First-principles data

Crystal  Symmetry  Case  Theory  Remark  Highest-frequency Γ mode without LO–TO splitting [cm⁻¹]  observed
ordered Mg$_{0.25}$Zn$_{0.75}$Se  P$\bar{4}$3m, No. 215  -  DFT-PBEsol  without LO-TO splitting  298  -
CaCd$_{2}$O$_{3}$  P$\bar{3}$m1, No. 164  -  DFT (r2SCAN)  without LO-TO splitting  478  -
AgBi$_{3}$S$_{6}$  P$\bar{1}$, No. 2  uniaxial [010] strain of +1.6%  DFT (LDA)  without LO-TO splitting  339  -
half-Heusler TiCoSb  -  (001) in-plane biaxial strain of +1.6%  DFT-PBEsol  without LO-TO splitting  261  unstrained TiCoSb (half-Heusler, F-43m): highest zone-centre phonon 264 cm⁻¹ (300 K, Raman spectroscopy)
RuGe$_{2}$  C2/m, No. 12  -  hybrid DFT (HSE06)  without LO-TO splitting  349  -
Hf$_{2}$TiTe$_{6}$  C2/m, No. 12  -  rVV10  without LO-TO splitting  220  -
ordered Mg$_{0.5}$Zn$_{0.5}$Te  P$\bar{4}$m2, No. 115  (100) biaxial strain, ε$_{∥}$ = +1.5%, ε$_{⊥}$ = 0  DFT-PBEsol  without LO-TO splitting  265  -
ordered In$_{0.25}$Al$_{0.75}$Sb$_{0.25}$As$_{0.75}$  Pm, No. 6  -  DFT (r2SCAN)  without LO-TO splitting  354  -
Ba$_{2}$InPO$_{6}$  Fm$\bar{3}$m, No. 225  (001) in-plane biaxial strain of +0.75%  DFT (r2SCAN)  without LO-TO splitting  733  -
MoIrNiZn  I-4m2  -  SevenNet-l3i5 (machine-learned potential)  without LO-TO splitting  184  -
VNb5N3  Cm  -  PET-OMat-S (machine-learned potential)  without LO-TO splitting  589  -
LiAuH$_{2}$  R$\bar{3}$m, No. 166  uniaxial [11$\bar{2}$0] strain of -2%  DFT-PBEsol  without LO-TO splitting  2001  -
CaLaAsTe  R3m  on the lattice of CaLaAsSe  DFT (r2SCAN)  without LO-TO splitting  231  -
Ga$_{2}$S$_{2}$Se  Cc, No. 9  (001) biaxial strain, ε$_{∥}$ = -3%, ε$_{⊥}$ = 0  DFT-PBEsol  without LO-TO splitting  393  -
TiCuIn  P6$_{3}$/mmc, No. 194  -  HSEsol  without LO-TO splitting  239  -
Kr  P6$_{3}$/mmc, No. 194  -  HSE06+D3  without LO-TO splitting  39  -
YScCu$_{2}$O$_{2}$S$_{2}$  P4mm, No. 99  -  DFT-PBEsol  without LO-TO splitting  559  -
In$_{6}$NP$_{4}$As  R3, No. 146  (0001) in-plane biaxial strain of +1%  DFT-PBEsol  without LO-TO splitting  443  -
Ca$_{2}$Ni$_{3}$As  R$\bar{3}$m, No. 166  fixed Ca$_{2}$Rh$_{3}$As cell  hybrid DFT (HSE06)  without LO-TO splitting  230  -
RbLiZnF$_{6}$  P312, No. 149  -  DFT-PBEsol  without LO-TO splitting  464  -
Cr8Al3B  P422  -  DFT-PBEsol  without LO-TO splitting  645  -
Cs$_{2}$SnClBr$_{5}$  I4mm, No. 107  fixed Cs$_{2}$GeClBr$_{5}$ cell  PET-OMAD-S+D3(BJ) (machine-learned potential)  without LO-TO splitting  276  -
tetragonal CsZn4P2As  P4/mmm  -  hybrid DFT (HSE06)  without LO-TO splitting  310  -
AuZn  Pm-3m  on the lattice of AuCu  DFT (r2SCAN)  without LO-TO splitting  170  -
Ge$_{5}$Si$_{2}$C  P3m1, No. 156  uniaxial [11$\bar{2}$0] strain of -1.5%  SevenNet-0 (machine-learned potential)  without LO-TO splitting  678  -
SbSeBr  P3m1, No. 156  -  rev-vdW-DF2  without LO-TO splitting  208  -
rock-salt CaO  Fm-3m  +1.6% biaxial strain in the (111) plane  DFT-PBEsol  without LO-TO splitting  257  unstrained CaO (Fm-3m): highest zone-centre phonon 295 cm⁻¹ (infrared dielectric response)
PbCdSSe  P3m1, No. 156  -  PET-OMAD-S (machine-learned potential)  without LO-TO splitting  290  -
Be$_{3}$Hg$_{2}$ZnS$_{6}$  P3m1, No. 156  (0001) in-plane biaxial strain of -1.2%  DFT (r2SCAN)  without LO-TO splitting  650  -
infinite-layer CaCuO$_{2}$  -  uniaxial [110] strain of +1.5%  DFT (LDA)  without LO-TO splitting  616  CaCuO2 (infinite-layer, P4/mmm): highest zone-centre phonon 573 cm⁻¹ (film, 300 K, infrared reflectivity)
W$_{2}$SiC  Imm2, No. 44  -  DFT-PBEsol  without LO-TO splitting  520  -
CrAs$_{2}$  C2/m, No. 12  uniaxial [001] strain of +4.5%  DFT (r2SCAN)  without LO-TO splitting  349  -